At the r²SCAN level, V2SiO4 (Imma, #74) shows a largest atomic moment of 2.11 μB, a magnetisation of 0.00 T and a lead of parallel spins over the best other order of -347 meV per magnetic atom.
According to r²SCAN+U+rVV10, CoHPO3·H2O (Pmn21, #31) has a largest atomic moment of 2.62 μB, a magnetisation of 0.00 T and a lead of parallel spins over the best other order of -4 meV per magnetic atom.
According to r²SCAN, Ti5S8 (C2/m, #12) (remark: the magnetic order is undecided) has a largest atomic moment of 0.20 μB, a magnetisation of 0.00 T, a size of the spin polarisation at Fermi level of 0.00 % and a lead of parallel spins over the best other order of -2 meV per magnetic atom.
According to HSE, Y2CoMnO6 (Cm, #8) has a largest atomic moment of 3.23 μB and a magnetisation of 0.00 T.
At the r²SCAN level, SrCu2(BO3)2 (I-42m, #121) shows a largest atomic moment of 0.65 μB, a magnetisation of 0.00 T and a lead of parallel spins over the best other order of -16 meV per magnetic atom.
At the r²SCAN+U level, orthorhombic perovskite ScCrO3 shows a largest atomic moment of 2.36 μB, a magnetisation of 0.00 T and a lead of parallel spins over the best other order of -14 meV per magnetic atom. As measured, it has an ordered moment of 2.7 μB (for Cr, at 1.5 K, by neutron diffraction, on a powder).
At the r²SCAN level, Ca2Mg12Mn4Rh9Pd8 (P-3m1, #164) shows a largest atomic moment of 3.92 μB, a magnetisation of 0.00 T, a size of the spin polarisation at Fermi level of 0.00 % and a lead of parallel spins over the best other order of -33 meV per magnetic atom.
At the r²SCAN level, Li13W15N28 (R3, #146) (remark: the magnetic order is undecided) shows a largest atomic moment of 0.04 μB, a magnetisation of 0.02 T, a size of the spin polarisation at Fermi level of 4 % and a lead of parallel spins over the best other order of 0.0 meV per magnetic atom.